Computed values

BLYP predicts that A15 Nb3Sn has a net magnetic moment of 0.00 μB per atom. revTPSS gives B2 ZrIr a net magnetic moment of 0.00 μB per atom. PBE+D3 predicts that GdFeO3 perovskite (remark: in its own antiferromagnetic order) has a net magnetic moment of 0.00 μB per atom. Experiment gives it a saturation moment per atom of 0.0098 μB (orthoferrite, in a saturating field, weak ferromagnetic moment of canted antiferromagnet). vdW-DF2 gives TaCl3 in C2/m, no. 12 a net magnetic moment of 0.00 μB per atom. PBE0 gives rocksalt EuSe a net magnetic moment of 3.50 μB per atom. As measured, EuSe (Fm-3m) has a saturation moment per atom of 3.35 μB (powder, saturation magnetization extrapolated to 0 K). revTPSS gives beta-Ti3Au in Pm-3n, no. 223 a net magnetic moment of 0.00 μB per atom. vdW-DF2 gives γ-tungsten oxide (W18O49) a net magnetic moment of 0.00 μB per atom. r²SCANh gives Ba3Cr2O8 in R-3m (remark: in its own antiferromagnetic order) a net magnetic moment of 0.00 μB per atom. B3LYP gives Heusler Fe2MnSi a net magnetic moment of 0.07 μB per atom. Experiment gives it a saturation moment per atom of 0.575 μB (saturation magnetization). HSEsol gives B2 FeAl (remark: in its own antiferromagnetic order) a net magnetic moment of 0.00 μB per atom. revPBE+D3 gives W10O29 in P2/m (remark: D3 may have made this false) a net magnetic moment of 0.00 μB per atom. r²SCAN+D3 predicts that Sc2Al in P6_3/mmc, no. 194 has a net magnetic moment of 0.26 μB per atom. r²SCAN+D3 predicts that EuSe2 in I4/mcm, no. 140 has a net magnetic moment of 2.33 μB per atom. When EuSe2 (I4/mcm) is measured, the saturation moment per atom is 2.333 μB (tetragonal, single crystal, in a saturating field, 2 K, isothermal magnetisation). PBE0 predicts that full-Heusler Mn2VGa has a net magnetic moment of 1.26 μB per atom. In experiments on it, the saturation moment per atom is 0.415 μB (L2_1). r²SCANh gives LaOs4Sb12 in Im-3 a net magnetic moment of 0.04 μB per atom. B3LYP gives inverse spinel CoFe2O4 in Imma, no. 74 a net magnetic moment of 0.43 μB per atom. Experiment gives CoFe2O4 (inverse spinel, Fd-3m) a saturation moment per atom of 0.529 μB (extrapolated to 0 K). rev-vdW-DF2 predicts that Co2B in I4/mcm has a net magnetic moment of 0.64 μB per atom. In the lab, it shows a saturation moment per atom of 0.507 μB (Al2Cu type, bulk magnetic measurements). rev-vdW-DF2 gives L21 Pd2TiSn a net magnetic moment of 0.00 μB per atom. BLYP predicts that HoMnO3 in P6_3cm, no. 185 (remark: in its own antiferromagnetic order; 4f moments left out) has a net magnetic moment of 0.00 μB per atom. vdW-DF2 gives bcc Fe in Im-3m a net magnetic moment of 2.18 μB per atom. As measured, it has a saturation moment per atom of 2.2 μB (bulk). GGA-PBE predicts that Bi2MnTe4 in R-3m, no. 166 (remark: in its own antiferromagnetic order) has a net magnetic moment of 0.00 μB per atom. HSE06+D3 predicts that Heusler Co2FeGe in Fm-3m has a net magnetic moment of 1.50 μB per atom. Experiment gives Co2FeGe (Fm-3m) a saturation moment per atom of 1.525 μB (polycrystal, magnetometry). HSE gives C40 NbSi2 in P6222 a net magnetic moment of 0.00 μB per atom. MS2 gives hcp Co (remark: in its own antiferromagnetic order) a net magnetic moment of 0.00 μB per atom. Measurements on it find a saturation moment per atom of 1.71 μB (298 K).